Calculated properties

Compound & Space group & System & Functional & Remark & Result & expt. \\
\hline
CoAu2AgIn2 & R3m & on the lattice of PdAu2AgIn2 & DFT-HSE06 & - & mean density of states in a window of roughly ±0.2 eV centred on E$_{F}$ 0.389 states/eV per atom; spin polarization around the Fermi energy -26.66 %; largest local magnetic moment (spin contribution) 2.596 Bohr magnetons & - \\
Pt$_{7}$Ni & Fm$\bar{3}$m & -1% [111] uniaxial strain & DFT-PBEsol & - & net magnetic moment μ 0.23 μB/atom & - \\
MnIr3 & I4/mmm & spins up-up-down & WC & - & mean density of states in a window of roughly ±0.4 eV centred on E$_{F}$ 0.926 states/eV per atom; spin polarization around the Fermi energy 4.51 %; largest local magnetic moment (spin contribution) 2.458 Bohr magnetons; energy relative to the solution from a ferromagnetic initial guess -31.81 meV per Mn atom & - \\
ordered Cd$_{0.5}$Hg$_{0.5}$Se & R3m & - & DFT-PBEsol & - & bulk modulus K 52 GPa & - \\
ordered ZrSe$_{1.6}$Te$_{0.4}$ & P3m1 & - & DFT (LDA) & doubtful: it includes the strain energy of another functional's geometry & heat of formation -1.29 eV atom⁻¹ & - \\
MgSe (magnesium selenide) & I$\bar{4}$3m & - & DFT-HSE06 & - & absorption edge at α = 10 μm⁻¹ 4.875 eV; reflectivity at 589 nm 10.47 %; real refractive index (589 nm) 1.956; extinction coefficient at 589 nm 0.000; real refractive index (193 nm) 2.287; extinction coefficient at 193 nm 1.222 & MgSe (rock salt, Fm-3m): refractive index = 2.44 (at 589 nm) \\
In$_{7}$NAs$_{3}$P$_{3}$ & R3m & - & MACE-MPA-0 (machine-learned potential) & - & heat of formation -0.11 eV atom⁻¹ & - \\
h-ZrRuP & P-62m & - & PET-OMat-S (machine-learned potential) & - & atomic volume 15.3 A^3/atom & - \\
Rb$_{2}$CaSe$_{2}$O$_{8}$ & R$\bar{3}$m & biaxial ε$_{∥}$ = -1.5%, (0001) plane & DFT-HSE06 & - & calculated band-gap energy 6.05 eV & - \\
K2NaGeOF5 & I4mm & +2.25% biaxial strain in the (110) plane, other dimensions held & DFT-HSE06 & - & electron band mass 0.54 m0 & - \\
Fe$_{2}$Ir$_{3}$ & C2/m & 120° spiral spin structure & DFT-PBEsol & - & nearest-neighbor distance averaged over all atoms 2.569 Å & - \\
Sr$_{3}$SnSe & Pm$\bar{3}$m & - & DFT-PBEsol & - & Voigt–Reuss–Hill shear modulus 19.68 GPa; VRH Young's modulus 48.63 GPa; single-crystal elastic constant C11 83.37 GPa; single-crystal elastic constant C12 4.32 GPa; single-crystal elastic constant C44 11.84 GPa; ν (Hill average) 0.236 & - \\
BaCo$_{2}$F$_{6}$ & P$\bar{3}$1m & - & DFT-HSE06 & - & net magnetic moment μ 0.67 μB/atom & - \\
LiICl$_{2}$ & P6$_{3}$/mmc & under 2 GPa & DFT-r2SCAN & - & electron band mass 0.51 m0 & - \\
ordered GaTe$_{0.5}$S$_{0.5}$ & P4/mmm & under 2 GPa & DFT (LDA) & - & mean density of states in a window of roughly ±0.2 eV centred on E$_{F}$ 0.345 states/eV per atom; mean magnitude of the group velocity on the Fermi surface 8.982 10⁵ m/s & - \\
PoSe$_{2}$ & C2/m & - & DFT (LDA) & - & calculated band-gap energy 0.39 eV & - \\
SrAl2O4 & P21 & -1% biaxial strain in the (100) plane & mBJ & - & calculated min. direct gap 6.682 eV & unstrained SrAl2O4 (P21): band gap = 6.5 eV \\
ordered In$_{0.6}$Al$_{0.4}$P$_{0.4}$Sb$_{0.6}$ & R3m & -1.2% [1$\bar{1}$00] uniaxial strain & DFT-PBEsol & - & E$_{strained}$ − E$_{unstrained}$ 0.738 meV atom⁻¹; axial stress under uniaxial loading (tensile positive) -0.778 GPa & - \\
C$_{14}$H$_{14}$B$_{2}$N$_{2}$O$_{12}$Pt & P$\bar{1}$ & under 6 GPa & HLE17 & - & calculated min. direct gap 1.959 eV & - \\
MgPb$_{4}$SSe$_{4}$ & I4/m & - & DFT-HSE06 & doubtful: the k-points may have missed a band edge, or a crossing of bands & calculated min. direct gap 1.509 eV & - \\
La6C2InSb & Fm-3m & - & LAK & doubtful: it includes the strain energy of another functional's geometry & heat of formation -0.60 eV atom⁻¹ & - \\
TlSeO$_{2}$F & P2$_{1}$/m & same cell size and shape as KSeO$_{2}$F & SOGGA11 & - & electron band mass 0.88 m0 & - \\
CsRbV2N4 & F-43m & -3.6% biaxial strain in the (001) plane & DFT-PBEsol & - & E$_{strained}$ − E$_{unstrained}$ 17.37 meV atom⁻¹; mean in-plane stress σ$_{∥}$ (positive = tensile) -4.380 GPa & - \\
Ga5B2P4Sb3 & R3m & - & DFT-r2SCAN & doubtful: the gap is so narrow that the bands may be crossed or inverted & calculated band-gap energy 0.02 eV & - \\